Q: What does r²SCAN give for orthorhombic nickel diselenide?
A: The incompressibility is 78 GPa.

Q: What does r2SCAN+rVV10 give for Ba2Cd2As3 (C2/m)?
A: The incompressibility is 48 GPa.

In the lab, SiC (P63mc) shows a bulk modulus of 220 GPa (4H, 300 K).
Task: estimate the r²SCAN result for 4H-silicon carbide.
Answer: incompressibility 230 GPa

Q: What does r2SCAN+U give for Cu3ZnV4O14 (P1)?
A: The incompressibility is 73 GPa.

In experiments on Pb2SnO4 (orthorhombic ambient phase, Pbam), the bulk modulus is 36 GPa (high-pressure powder X-ray diffraction).
Q: What does r²SCAN give for lead-tin yellow type I (Pb2SnO4) (P42/mbc)?
A: The incompressibility is 58 GPa.

Q: What does r²SCAN give for Na2ZnSiO4 (sodium zinc orthosilicate) (Pc)?
A: The incompressibility is 85 GPa.

Q: What does r²SCAN give for Ag8Cd (I4/mmm)?
A: The incompressibility is 101 GPa.

Task: estimate the r²SCAN result for pyrite-type CdS2 (Pa-3).
Answer: incompressibility 67 GPa

As measured, Ge3N4 (Fd-3m) has a bulk modulus of 296 GPa (γ).
Task: estimate the r²SCAN result for gamma-germanium nitride (Fd-3m).
Answer: incompressibility 247 GPa

Task: estimate the r²SCAN result for Hf2Al4C5 (R-3m).
Answer: incompressibility 198 GPa

Q: What does r2SCAN+rVV10 give for CsRh2As2 (I4/mmm)?
A: The incompressibility is 57 GPa.

Q: What does r²SCAN give for Cu2InGaS4 (I-42m)?
A: The incompressibility is 79 GPa.

Task: estimate the r²SCAN result for Ca2V2O7 (P-1).
Answer: incompressibility 68 GPa

Q: What does r2SCAN+rVV10 give for Hg3BeTe4 (P-43m)?
A: The incompressibility is 47 GPa.

Q: What does r²SCAN give for Pt7In (Fm-3m)?
A: The incompressibility is 244 GPa.

Task: estimate the r²SCAN result for ordered Hg0.25Cd0.75 (P63/mmc).
Answer: incompressibility 47 GPa